Calculated properties

Compound, Symmetry, Case, Functional, Remark, Result, measured
TiNbMo3Al3, Pmm2, -, PET-OMat-S (machine-learned potential), -, bulk modulus 161 GPa, -
monoclinic AsO16P3Sc2V2, Cm, spins alternating (001) planes, DFT-HSE06, -, calculated smallest direct gap 3.413 eV; largest spin moment on one atom 1.873 μB, -
monoclinic PbSnMgTe3 (lead tin magnesium telluride), C2/m, C2 order with 57% unlike pairs, DFT-PBEsol, doubtful, mean electron effective mass 0.23 electron masses, -
tetragonal K2O (potassium oxide), P42/mnm, -, DFT-HSE06, -, calculated band gap 1.86 eV, -
rock-salt InN, -, -, GFN1-xTB (tight binding), -, volume 14.3 Å³ per atom, InN (P63mc): volume 15.39 Å³/atom (diffraction)
hexagonal BSn3Zr5, P63/mcm, -1% uniaxial strain along [1-100], DFT-PBEsol, -, "density of states within about 0.4 eV of the Fermi level 0.584 states/eV per atom; energy relative to the unstrained cell 1.412 meV/atom; uniaxial stress, positive in tension -2.189 GPa", -
orthorhombic V-In compound V2In, Cmcm, -, DFT (LDA), -, density of states within about 0.2 eV of the Fermi level 0.947 states/eV per atom; shear modulus (Hill average) 66.06 GPa; Young's modulus (Hill average) 174.7 GPa; Poisson's ratio (Hill average) 0.322; longitudinal speed of sound in a polycrystal 5.599 km/s; transverse speed of sound in a polycrystal 2.866 km/s, -
Sr2CuSb2O8, C2/m, -, optB88-vdW, -, formation energy -1.78 eV per atom, -
rhombohedral Zr4N3 (zirconium nitride), R3m, "+1.6% biaxial strain in the (0001) plane, other dimensions held", DFT (LDA), -, "energy relative to the unstrained cell 11.04 meV/atom; mean in-plane stress, positive in tension 7.718 GPa", -
LiMgIr4Sn4, Pmm2, +1.5% biaxial strain in the (001) plane, DFT-PBEsol, -, volume 18.5 Å³ per atom, -
orthorhombic NaTlO (sodium thallium oxide), Pmmn, -, DFT-PBEsol, -, hole mass (harmonic mean over directions) 0.714 m_e; shear modulus (Hill average) 13.20 GPa; Young's modulus (Hill average) 34.12 GPa; Poisson's ratio (Hill average) 0.292; longitudinal speed of sound in a polycrystal 2.549 km/s, -
monoclinic PtSe3TeV, Cm, -, MS-PBEl, -, calculated band gap 0.00 eV, -